{"formula": "Ge7Si2C", "sg": "R3m", "case": "P = 6 GPa", "xc": "GFN1-xTB (tight binding)", "volume [Å³ per atom]": 20.0}
{"formula": "InYPd5AsP", "sg": "P4mm", "xc": "DFT-PBEsol", "volume [Å³ per atom]": 16.4}
{"formula": "TiMo2TaSi4", "sg": "Pmm2", "case": "+1.2% (100) biaxial strain", "xc": "DFT-r2SCAN", "volume [Å³ per atom]": 15.0}
{"formula": "Pt3Ni5Ge3Si5", "sg": "Cm", "case": "P = 6 GPa", "xc": "PET-OMat-S (machine-learned potential)", "volume [Å³ per atom]": 13.5}
{"formula": "GaAl5SbAs5", "sg": "Pmm2", "xc": "DFT-r2SCAN", "volume [Å³ per atom]": 23.8}
{"formula": "rhombohedral perovskite LaCuO3", "measured": "volume 11.54 Å³/atom (diffraction)", "xc": "BEEF-vdW", "volume [Å³ per atom]": 12.0}
{"formula": "ZrTaRu2", "sg": "P4/mmm", "case": "+1.2% uniaxial deformation along [100]", "xc": "PET-OMat-S (machine-learned potential)", "volume [Å³ per atom]": 16.7}
{"formula": "NaLaTl2I6", "sg": "R3", "xc": "vdW-DF-C09", "remark": "doubtful: it relaxed to a cell whose proportions differ from the given one's by over 8%", "volume [Å³ per atom]": 41.3}
{"formula": "Sc4TiCd5", "sg": "P4/mmm", "xc": "DFT-r2SCAN", "volume [Å³ per atom]": 21.2}
{"formula": "YSb", "sg": "P4/mmm", "measured": "YSb (Fm-3m): volume 29.28 Å³/atom (diffraction)", "xc": "OFR2", "volume [Å³ per atom]": 26.7}
{"formula": "LaPtAu2", "sg": "C2/c", "case": "P = 4.5 GPa", "xc": "DFT-PBEsol", "volume [Å³ per atom]": 20.2}
{"formula": "HgZn3S4", "sg": "P3m1", "case": "-2% (0001) biaxial strain", "xc": "DFT-r2SCAN", "volume [Å³ per atom]": 20.5}
{"formula": "Rh2Pt4In7Sn", "sg": "Pm", "xc": "PET-OMat-S (machine-learned potential)", "volume [Å³ per atom]": 21.5}
{"formula": "Ag2Sn2SiGeSe8", "sg": "C2", "case": "-2% (010) biaxial strain", "xc": "DFT-PBEsol", "volume [Å³ per atom]": 27.7}
{"formula": "ScBiO4", "sg": "Cmmm", "case": "-0.5% (010) biaxial strain", "xc": "MACE-MPA-0 (machine-learned potential)", "volume [Å³ per atom]": 13.4}
{"formula": "MnRu4Sn3", "sg": "I4/mmm", "xc": "DFT-r2SCAN", "volume [Å³ per atom]": 15.7}
{"formula": "WRu6Al5", "sg": "Cmmm", "xc": "DFT-PBEsol", "volume [Å³ per atom]": 13.4}
{"formula": "Pd4AuCuSn2", "sg": "Pmmm", "xc": "DFT (LDA)", "volume [Å³ per atom]": 15.5}
{"formula": "KSrGeO3F", "sg": "P-6m2", "xc": "LAK", "volume [Å³ per atom]": 19.3}
{"formula": "BaSi2", "sg": "P4332", "measured": "BaSi2 (P-3m1): volume 25.20 Å³/atom (diffraction)", "xc": "DFT-PBEsol", "volume [Å³ per atom]": 24.7}
{"formula": "AgCuHgSnSe4", "sg": "Aem2", "xc": "DFT-r2SCAN", "volume [Å³ per atom]": 26.6}
{"formula": "AlB2-type WB2", "sg": "P6/mmm", "measured": "volume 8.03 Å³/atom (diffraction)", "xc": "TM", "volume [Å³ per atom]": 8.7}
{"formula": "MnCoF6", "sg": "R-3", "xc": "DFT-r2SCAN", "volume [Å³ per atom]": 11.5}
{"formula": "Zr4TiTaN6", "sg": "Amm2", "case": "-2% biaxial strain in the (100) plane", "xc": "DFT-PBEsol", "volume [Å³ per atom]": 10.8}
{"formula": "Sr2IrZn", "sg": "P21/m", "xc": "DFT-PBEsol", "volume [Å³ per atom]": 26.8}
{"formula": "RuCuP", "sg": "F-43m", "xc": "PET-OMat-S (machine-learned potential)", "volume [Å³ per atom]": 13.7}
{"formula": "Sc2RhCu", "sg": "Fm-3m", "xc": "DFT-r2SCAN", "volume [Å³ per atom]": 16.8}
{"formula": "Nb3GaN", "sg": "Cmcm", "xc": "DFT-r2SCAN", "volume [Å³ per atom]": 14.5}
{"formula": "SrCF", "sg": "C2/m", "case": "-4.5% (001) biaxial strain", "xc": "WC", "volume [Å³ per atom]": 16.4}
{"formula": "Ti3Sn", "sg": "Pm-3m", "xc": "SCAN", "volume [Å³ per atom]": 17.7}
{"formula": "TlGaSSe", "sg": "P3m1", "xc": "r²SCAN+D3(BJ)", "volume [Å³ per atom]": 25.7}
{"formula": "AlB2-type ZrB2", "measured": "volume 10.18 Å³/atom (diffraction)", "xc": "SOGGA", "volume [Å³ per atom]": 10.0}